Computed values

Task: estimate the r2SCAN+rVV10 result for 1T-PdSe2(11-20) surface (9.4 Å slab).
Answer: work function 5.0 eV
As measured, PdSe2 (puckered pentagonal layered, Pbca) has a work function of 4.88 eV (film, 20 layers, Kelvin probe force microscopy).

Q: What does r2SCAN give for ordered Ba1.5Sr1.5LaIn4 (I4/mmm, tetragonal)?
A: The density is 5.583 g/cm³, the mean distance to the nearest neighbour is 3.517 Å, the lattice constant a is 5.798 Å, the lattice constant c is 33.11 Å, the mean distance from Sr to its 8 nearest neighbours is 3.612 Å and the mean distance from Ba to its 8 nearest neighbours is 3.612 Å.

Q: What does PBEsol give for MoVSi(10-10) surface (P-62m, hexagonal) (17.2 Å slab)?
A: The density of states within about 0.2 eV of the Fermi level is 0.674 states/eV per atom.

Task: estimate the HSE06 result for Sn2CuLa8(0 1 0) surface (P-1, triclinic) (12.9 Å slab).
Answer: calculated band gap 0.0 eV